First-principles data

HSE06+D3(BJ) predicts that monoclinic Zr2MoWSe8 (#6) (superlattice with 1/1 periodicity) has a theoretical band gap of 0.00 eV.
HISS gives a 2D slab of CrSCl (bilayer, 180° twist, Cl on top of Cr) a theoretical band gap of 2.78 eV.
r2SCAN meta-GGA predicts that Au3InBiSb (Cmme) (2 + 2 superlattice) has a density of 11.99 g/cm³, a mean distance to the nearest neighbour of 2.814 Å, a lattice constant a of 5.754 Å, a lattice constant b of 17.33 Å, a lattice constant c of 11.51 Å and a mean distance from Sb to its 6 nearest neighbours of 2.851 Å.
rev-vdW-DF2 predicts that tetragonal CaCdGa3 (#119) (remark: doubtful: it includes the strain energy of another functional's geometry) has a formation energy of -0.33 eV per atom.
HSE06 hybrid DFT predicts that orthorhombic Pt2Pd2Ni2AlGa (#47) (superlattice with 1/1 periodicity) (remark: doubtful) has a volume of 13.9 Å³ per atom.
GLLB-SC predicts that tetragonal BaHI (#129) has a mean electron effective mass of 0.48 electron masses.
r2SCAN meta-GGA gives cubic Cr3Ge (#223) a theoretical band gap of 0.00 eV. Experimentally, it has a band gap of 0 eV (A15, a metal, no gap).
HSE06 hybrid DFT gives cubic HfFeAg4 (#216) a volume of 18.4 Å³ per atom.
r2SCAN meta-GGA predicts that tetragonal In2SeS (#129) (superlattice with 2/2 periodicity) has a density of 5.941 g/cm³, a mean distance to the nearest neighbour of 2.792 Å, a lattice constant a of 4.091 Å, a lattice constant c of 11.38 Å, a mean distance from Se to its 6 nearest neighbours of 2.905 Å and a mean distance from S to its 6 nearest neighbours of 2.850 Å.
RPA@PBEsol gives cubic TiCo (#221) (remark: doubtful: it includes the strain energy of another functional's geometry) a formation energy of -0.31 eV per atom. Experiment gives it a formation enthalpy of -82.6 kJ/mol (298 K, direct synthesis calorimetry).
HSE06+D3(BJ) predicts that trigonal Zr2Ta2SeSTe6 (#156) (superlattice with 1/1 periodicity) has a theoretical band gap of 0.00 eV.
r2SCAN meta-GGA gives orthorhombic MoWGe4 (#67) (superlattice with 2/2 periodicity) a mean distance from Mo to its 10 nearest neighbours of 2.710 Å.
DFT-LDA predicts that tetragonal Ti2C (#141) has a theoretical band gap of 0.00 eV.
PBEsol+DMFT gives tetragonal Os2MnCoSn8 (#90) (superlattice with 2/2 periodicity) a largest lasting moment of a d shell in the paramagnet of 2.922 μB and a largest instantaneous moment of a d shell of 3.187 μB.
DFT (PBEsol) gives tetragonal Co2PtPdCuSi (#115) (superlattice with 2/2 periodicity) a density of 10.19 g/cm³, a mean distance to the nearest neighbour of 2.367 Å, a lattice constant a of 3.858 Å, a lattice constant c of 11.20 Å, a mean distance from Si to its 8 nearest neighbours of 2.357 Å and a mean distance from Cu to its 8 nearest neighbours of 2.410 Å.
HSE06 hybrid DFT gives chalcopyrite CuBS2 a theoretical band gap of 2.77 eV. In the lab, CuBS2 (I-42d) shows a band gap of 3.61 eV (powder, UV-Vis diffuse reflectance).